First-principles data

Q: What does r2SCAN give for Ba16OsW7O40 (Cm)?
A: The bulk modulus is 89 GPa.

Q: What does r2SCAN+rVV10 give for Sr₄AcAsSe₄ (I4/mmm)?
A: The bulk modulus is 50 GPa.

Q: What does r2SCAN give for Hg₂Zn₃GeP₂Se₄ (P4̄m2)?
A: The bulk modulus is 64 GPa.

Q: What does r2SCAN+D4 give for bismuthinite (Bi₂S₃)?
A: The bulk modulus is 34 GPa.
Experiment gives Bi2S3 (Pnma) a bulk modulus of 36.6 GPa (pressure-volume equation of state).

Task: estimate the r2SCAN+U+rVV10 result for CaCu₆O₈ (C2/m).
Answer: bulk modulus 109 GPa

Task: estimate the r2SCAN result for Ga₂TiIr₃O₁₂ (Cmmm).
Answer: bulk modulus 242 GPa

Q: What does r2SCAN give for NaZnGe (P4/nmm)?
A: The bulk modulus is 39 GPa.

Task: estimate the r2SCAN result for RbZr5ON5 (P21/m).
Answer: bulk modulus 178 GPa

Task: estimate the r2SCAN+rVV10 result for Na₂H₃IO₆ (R3).
Answer: bulk modulus 48 GPa

Task: estimate the r2SCAN result for PrO(NO₃) (P6̄2c).
Answer: bulk modulus 83 GPa

Q: What does r2SCAN give for Ag₃Ga₂Te₅ (C2)?
A: The bulk modulus is 46 GPa.

Q: What does r2SCAN+U give for Ca12Cr11TaO48 (C222)?
A: The bulk modulus is 79 GPa.

Q: What does PBEsol give for Hf₆OsSb₂ (P6̄2m)?
A: The bulk modulus is 136 GPa.

Task: estimate the r2SCAN+rVV10 result for KIr2Sb2 (I4/mmm).
Answer: bulk modulus 51 GPa

Task: estimate the r2SCAN result for CoTi₃O₇ (P1̄).
Answer: bulk modulus 187 GPa

Task: estimate the r2SCAN+rVV10 result for ScZrP₂ (P4/nmm).
Answer: bulk modulus 125 GPa